Computed values

1. AgRhAsO₆ (space group P3̄1c): hybrid DFT (HSE06) computed VBM–CBM gap 0.15 eV
2. chalcopyrite CuGaS₂, using the r²SCAN-relaxed structure: G0W0@r²SCAN computed VBM–CBM gap 2.16 eV; vs experiment: band gap 2.43 eV (chalcopyrite, 300 K)
3. Ag₂CdGeS₄ (space group Pna2₁): GW (G0W0@r²SCAN) computed VBM–CBM gap 2.27 eV; vs experiment: band gap 2.32 eV (orthorhombic, Pna2_1)
4. AuGeAs (space group C2): GW (G0W0@HSE06) computed VBM–CBM gap 0.45 eV
5. ThOSe (space group P4/nmm), on the r2SCAN structure: G0W0@r²SCAN, plus r²SCAN's shift by spin-orbit coupling computed VBM–CBM gap 1.76 eV; vs experiment: band gap 1.65 eV (single crystal, single-crystal optical absorption)
6. stannite Cu₂ZnGeS₄ (space group I4̄2m): GW (G0W0@r²SCAN) computed VBM–CBM gap 1.64 eV; vs experiment: band gap 2.25 eV (stannite, 300 K, direct)
7. InTa₆Cl₁₈ (space group R3̄): hybrid DFT (HSE06) computed VBM–CBM gap 0.69 eV
8. monoclinic Ag₃VO₄, using the r²SCAN-relaxed structure: G0W0@HSE06 computed VBM–CBM gap 2.70 eV
9. AgSbO₃ (space group Fd3̄m), using the r²SCAN-relaxed structure: evGW0 computed VBM–CBM gap 3.06 eV; vs experiment: band gap 2.3 eV (powder, spectroscopic ellipsometry)
10. Li2NbO3 (space group P-1): DFT (r2SCAN) computed VBM–CBM gap 0.00 eV
11. Ge0.75Ir0.25O2 (space group P42/mnm), random alloy: hybrid DFT (HSE06) computed VBM–CBM gap 1.34 eV
12. NaTl₃V₂Cl₉ (space group C2/m): hybrid DFT (HSE06) computed VBM–CBM gap 0.61 eV
13. CsYb2F7 (space group Cmmm): hybrid DFT (HSE06) computed VBM–CBM gap 6.47 eV
14. Ba₂AgCuSe₂F₂ (space group P4̄m2): GW (G0W0@r²SCAN) computed VBM–CBM gap 2.80 eV
15. K₂Ce₂InS₆ (space group C2/m): hybrid DFT (HSE06) computed VBM–CBM gap 1.48 eV
16. Sr₂MgRuO₆ (space group Fm3̄m): hybrid DFT (HSE06) computed VBM–CBM gap 0.41 eV
17. argyrodite-type Ag₇AsS₆, using the r²SCAN-relaxed structure: G0W0@r²SCAN computed VBM–CBM gap 1.68 eV
18. CuGaTeSe (space group Cc): GW (G0W0@r²SCAN) computed VBM–CBM gap 1.37 eV; vs experiment: CuGaTeSe (I-42d): band gap 1.5 eV (film, optical transmittance and reflectance)
19. Sr₂YbReO₆ (space group Fm3̄m): hybrid DFT (HSE06) computed VBM–CBM gap 0.16 eV
20. LuNpON (space group Pmma): DFT (r2SCAN) computed VBM–CBM gap 0.00 eV
21. K2BaAcF8 (space group I-4m2): hybrid DFT (HSE06) computed VBM–CBM gap 0.18 eV
22. Ba₄CaSn₃O₁₂ (space group Im3̄m): hybrid DFT (HSE06) computed VBM–CBM gap 0.10 eV
23. La3CuGeSe7 (space group P63), on the r2SCAN+rVV10 structure: G0W0@PBE computed VBM–CBM gap 2.26 eV; vs experiment: band gap 2.0 eV (hexagonal, approximate value)
24. Sr₂ScO₄ (space group I4/mmm): hybrid DFT (HSE06) computed VBM–CBM gap 0.20 eV